BiIn$_{3}$Ag$_{12}$ [No. 229] by PET-OMAD-S (machine-learned potential) → formation energy 0.0 eV/atom
BiAgTe$_{2}$ [No. 160] by r2SCAN+rVV10 → volume 37 Å³/atom; vs measured: BiAgTe2 (P-3m1): volume 29.89 Å³/atom (diffraction)